Simulation summary

Formula  Symmetry  System  Theory  Remark  Result  measured
VPd3  Pm-3m  -0.5% biaxial strain in the (001) plane  AM05  -  mean atomic volume 14.0 Å^3/atom  unstrained VPd3 (I4/mmm): volume = 14.34 Å³/atom (diffraction)
TiInF6  R-3m  -  r2SCAN  -  formation energy from the elements -3.04 eV/atom  -
monoclinic BaS3Si  C2/m  -  PBEsol  -  εs 13.9  -
Ba5Bi2OTe  P4/mmm  -  SevenNet-0+D3(BJ) (machine-learned potential)  -  formation energy from the elements -1.56 eV/atom  -
tetragonal AlB4N5  I-4  +1.5% [001] uniaxial strain  TASK  -  electron band mass 0.39 m_e  -
RbReF6  R-3m  -  r2SCAN  -  spin polarisation in the vicinity of the Fermi level 100 %; maximum site-projected spin moment 1.685 Bohr magnetons  -
monoclinic C6H8N2O2  P21/c  at a pressure of 2 GPa  rVV10  -  direction-averaged hole mass mh (harmonic mean) 2.323 m_e  -
Mn3PtPdNi7  Pmmm  at 6 GPa  PBEsol  -  mean atomic volume 11.3 Å^3/atom  -
rhombohedral RbPrS2 (rubidium praseodymium sulfide)  R-3m  -  PBEsol  -  net magnetic moment μ 0.50 Bohr magnetons per atom  -
rhombohedral AsCuK2PRb3  R-3m  0% unlike-species pairs, R-3m ordering  r²SCAN+D4+SOC  doubtful: it includes the strain energy of another functional's geometry  energy difference ΔE with respect to the R3m ordered configuration 0.830 meV atom⁻¹  -
C11H12FIN4O3  P1  at 0.5 GPa  r²SCAN+D3(BJ)  -  cell parameter a 5.434 angstrom; b lattice parameter 6.743 angstrom; c 8.964 angstrom; crystal density 2.144 g/cc; mean nearest-neighbour distance 1.177 angstrom; min. C–1NN distance 1.074 angstrom  C11H12FIN4O3 (P1): a = 5.26, b = 7.157, c = 9.013 Å (single crystal, 293 K, single-crystal X-ray diffraction, on the paper's own axes)
tetragonal TiZr3O8 (titanium zirconium oxide)  P-4m2  lattice parameters set to HfZr3O8 values  LDA  -  calculated minimum direct band gap 2.249 eV  -
monoclinic Bi2O2Se3Sr2  C2/m  -  HSE06  -  mean atomic volume 24.8 Å^3/atom  Bi2O2Se3Sr2 (P21/c): volume = 24.33 Å³/atom (295 K, diffraction)
tetragonal Cs4CuO2RbSe  P4/mmm  -  PBEsol  doubtful  direction-averaged hole mass mh (harmonic mean) 1.981 m_e  -
monoclinic Ni-Co-Ag compound Ni5Co2Ag4  Cm  -  r2SCAN  -  density of electronic states g(E) within roughly 0.4 eV on either side of the Fermi level 0.852 states/eV per atom; spin polarisation in the vicinity of the Fermi level -65.34 %; maximum site-projected spin moment 2.115 Bohr magnetons  -
trigonal S2Se2Te2Zr3  P3m1  17% unlike-species pairs, P3m1 ordering  r²SCAN+D3(BJ)  -  calculated bandgap 0.00 eV  -
rhombohedral Ag3InSe2 (silver indium selenide)  R32  -  r²SCAN-L  -  calculated bandgap 0.00 eV  -
orthorhombic BrClNa6O2  Cmmm  -  MACE-MPA-0 (machine-learned potential)  doubtful  formation energy from the elements -1.52 eV/atom  -
orthorhombic Yb-Co-In compound YbCoIn2  Cmcm  -  MACE-MPA-0 (machine-learned potential)  -  mean atomic volume 21.7 Å^3/atom  -
tetragonal BiPSSr4  I4mm  at a pressure of 1 GPa  HSEsol  -  calculated minimum direct band gap 1.050 eV  -
rhombohedral KZn4P3 (potassium zinc phosphide)  R-3m  -  HSE06  -  calculated minimum direct band gap 1.382 eV  -
rhombohedral Mg4Li3Ge (magnesium lithium germanide)  R-3m  -  PBEsol  -  density of electronic states g(E) within roughly 0.2 eV on either side of the Fermi level 0.356 states/eV per atom  -
Zn2GaAl  C2/m  +2.4% biaxial strain in the (001) plane  HSE06  doubtful: the k-mesh, or the interpolation on it, may be too coarse  density of electronic states g(E) within roughly 0.2 eV on either side of the Fermi level 0.273 states/eV per atom; average Fermi velocity 13.76 10⁵ m/s  -
BiAs7S12  Pm  +0.8% biaxial strain in the (010) plane  B3PW91  -  calculated bandgap 2.05 eV  -
cubic Na3AuTe2 (sodium gold telluride)  I4132  +3.6% [111] uniaxial strain  PBEsol  -  electron band mass 0.25 m_e  -
Ru2NiPtSi2  P4/mmm  -  optB86b-vdW  -  mean atomic volume 12.9 Å^3/atom  -
orthorhombic CHf3N3Nb  Amm2  biaxial ε∥ = -1.5%, (001) plane  MS-PBEl  -  density of electronic states g(E) within roughly 0.2 eV on either side of the Fermi level 0.281 states/eV per atom  -
tetragonal BaCa2NP  P4/mmm  at a pressure of 4.5 GPa  HSE06  -  calculated bandgap 0.43 eV  -
Hf5W2  R-3m  -  PET-MAD-S 1.6 (machine-learned potential)  -  formation energy from the elements 0.16 eV/atom  -
YScIn2N4  I-4m2  on the lattice of YScGa2N4  HSE06  -  calculated minimum direct band gap 3.213 eV; median photon energy of the optical transitions 7.523 eV  -
trigonal CsTlSnF6 (cesium thallium tin fluoride)  P312  -  SevenNet-l3i5 (machine-learned potential)  without LO-TO splitting  highest Γ-point phonon frequency 503 cm^-1  -
tetragonal WP (tungsten phosphide)  I41md  -  HSEsol  -  calculated bandgap 0.00 eV  WP (B31, Pnma): band gap = 0 eV (a metal, no gap)